Computed values

compound & space group & case & functional & remark & result & lab value \\
\hline
2H-barium manganite & P6_3/mmc, No. 194 & - & PBE & not the ground state & cell volume per atom 14 Å^3/atom & volume = 13.54 Å³/atom (diffraction) \\
alpha-PbO & P4/nmm & sheet, 4 layers & vdW-DF-C09 & - & E_vac − E_CBM 2.7 eV & - \\
AgCu2Sn & Ama2, No. 40 & (100) slab, film thickness 4.4 Å & PBEsol+D3(BJ) & - & electronic DOS in a window of about ±0.2 eV centered on the Fermi energy 0.448 states/eV per atom & - \\
Al2PSb & Cm, No. 8 & (010) slab, film thickness 4.1 Å & LDA & - & ionization potential 5.5 eV & - \\
B2NP & R3m, No. 160 & (11-20) slab, film thickness 8.7 Å & PBE & - & average distance from each atom to its closest neighbor 1.637 Å; geometric slab thickness excluding atomic radii 8.144 Å; shortest interatomic distance 1.487 Å & - \\
Al2InN3 & P3m1, No. 156 & neutral F interstitial, 36 atoms/cell & PBE0 & doubtful & net μ_spin per cell 0.000 μ_B; largest atomic spin magnetic moment 0.009 μ_B & - \\
cupric oxide (CuO) & P4_2/mmc, No. 131 & (101) slab, film thickness 7.5 Å & PBEsol & - & work function Φ 5.5 eV & CuO (tenorite, C2/c): work function = 5.3 eV \\
β-tin nitride & P6_3/m, No. 176 & (0001) slab, film thickness 5.2 Å & PBE & - & work function Φ 5.7 eV & - \\
AgMo & P2_1/m, No. 11 & (010) slab, film thickness 8.2 Å & PBEsol & - & average distance from each atom to its closest neighbor 2.505 Å; geometric slab thickness excluding atomic radii 6.389 Å; shortest interatomic distance 2.315 Å & - \\
C3Ge5 & P-43m, No. 215 & - & PBEsol & - & ΔE_mix vs. Fd-3m C and Fd-3m Ge 618.4 meV/atom & - \\
Ba2LaO6Sb & R-3, No. 148 & substitutional F on the O site, 1/24 substitution & B3LYP & doubtful & net μ_spin per cell 1 μ_B & - \\
CuO2Sn & P4/nmm, No. 129 & - & PBE & doubtful: it includes the strain energy of another functional's geometry & formation energy per atom -0.8 eV atom⁻¹ & - \\
Co4NbTi & F-43m, No. 216 & neutral Nb on the Ti site, 24-site supercell, all Δμ = 0 relative to the elemental phases & PET-OMat-S (machine-learned potential) & - & formation energy 0.5 eV & - \\
CdScInO4 & R3m & (11-20) surface, 8.7 Å film & r2SCAN & - & E_vac − E_CBM 3.6 eV & - \\
Ba2Si6Sr & C2/m, No. 12 & (010) slab, film thickness 8.0 Å & PBEsol & - & electronic DOS in a window of about ±0.2 eV centered on the Fermi energy 0.323 states/eV per atom & - \\
GeSi & Ama2, No. 40 & (100) slab, 7.8 Å slab, dangling bonds saturated with H & PBEsol & - & ionization potential 4.6 eV & - \\
Sb4Se3Te3 & C2/m, No. 12 & free-standing 2D crystal, 2-layer-thick film & HSE06 & - & ionization potential 5.1 eV & - \\
As5Ga3In2 & C2, No. 5 & - & PBEsol & - & lowest q = 0 optical phonon frequency ν_opt (minus sign if imaginary) 67.56 1/cm & - \\
Ga4InN5 & R3m, No. 160 & substitutional Si on the Ga site (site 2 of 4), 1/12 substitution & PBEsol & - & calculated electronic gap between occupied and empty levels 0.000 eV & - \\
Al4MgO8Zn & F-43m, No. 216 & substitutional Cl on the O site (next to 3 Al and 1 Mg), 1/16 substitution & PBEsol & - & a 8.262 Å; ⟨d⟩ from the doped site to its 4 NNs 2.377 Å; change in cell volume per atom 6.037 % & - \\
Fe2NiRu & P4/mmm, No. 123 & (110) slab, film thickness 4.2 Å & PBEsol & doubtful: the cells may differ in a second way, such as a distortion that only some of them made, so their differences needn't come from the stated change & electronic DOS in a window of about ±0.2 eV centered on the Fermi energy 1.392 states/eV per atom; spin polarization ratio near the Fermi energy -15.11 %; largest atomic spin magnetic moment 2.578 μ_B & - \\
CaO6SrTi2 & I-42m, No. 121 & (100) slab, film thickness 8.1 Å & PBEsol & - & calculated bandgap 2.5 eV & - \\
vanadium dioxide(R) & - & (100) slab, film thickness 9.2 Å & PBE & - & average distance from each atom to its closest neighbor 1.839 Å; geometric slab thickness excluding atomic radii 8.827 Å; shortest interatomic distance 1.751 Å & - \\
L10 MnNi & P4/mmm, No. 123 & - & MACE-MPA-0 (machine-learned potential) & - & cell volume per atom 13 Å^3/atom & volume = 11.89 Å³/atom (diffraction) \\